Computed values

Mg2SeBr2 (P-3m1) by r2SCAN+rVV10 -> formation energy -1.61 eV per atom
MnSn2O6 (P42/mnm) by r2SCAN meta-GGA -> formation energy -1.87 eV per atom
Hg2CdI6 (I-42m) by r2SCAN meta-GGA -> formation energy -0.47 eV per atom
SrI2 (Fm-3m) by r2SCAN meta-GGA -> formation energy -1.90 eV per atom; vs observed: SrI2 (SrI2 type): formation enthalpy = -561 kJ/mol
CaReMnB6 (Imm2) by DFT (PBE) -> formation energy -0.38 eV per atom
Ca5Sn3 (I4/mcm) by DFT (PBE) -> formation energy -0.65 eV per atom
KCdScTe3 (R3m) by HSE06 hybrid DFT -> formation energy -1.14 eV per atom
KLi2P (Pmmn) by r2SCAN meta-GGA -> formation energy -0.66 eV per atom
IrAs2 (Pa-3) by DFT (PBE) -> formation energy -0.30 eV per atom
TaMo2C2 (R-3m) by r2SCAN meta-GGA -> formation energy -0.29 eV per atom
CaCdGe (P63mc) by DFT (PBE) -> formation energy -0.48 eV per atom
Mn3O4 (Cmcm) by r2SCAN meta-GGA -> formation energy -2.00 eV per atom; vs observed: Mn3O4 (I41/amd): formation enthalpy = -1380 kJ/mol, or -2.05 eV/atom (298 K, thermochemical tables)